Benchmark for C3H9Al3NO14P3 (Cc)

Volume. Calculations give 10.34 Å³/atom with r2SCAN+rVV10. Measurements give 10.52 Å³/atom (diffraction).